SevenNet-l3i5 (machine-learned potential) predicts that wurtzite AlN (P63mc) (-4.5% uniaxial strain along [11-20]) has a volume of 10.4 Å^3/atom. Measurements on unstrained AlN (P63mc) find a volume of 10.43 Å³/atom (diffraction).
PET-OMat-S (machine-learned potential) predicts that TaMoCo6 (P4/mmm, No. 123) has an enthalpy of formation of -0.13 eV per atom.